Computed values

Measurements on Mn3Ge (Pm-3m) find a = 3.802 Å (powder, X-ray Rietveld refinement). Within r2SCAN, Cu3Au-type Mn₃Ge is found to have a cell length a of 3.785 angstrom, a ρ of 7.272 g/cc, an average nearest-neighbor distance of 2.676 angstrom, a minimum first-shell coordination distance d_min of Ge of 2.676 angstrom and a maximum distance from Ge to its first-shell neighbors of 2.676 angstrom.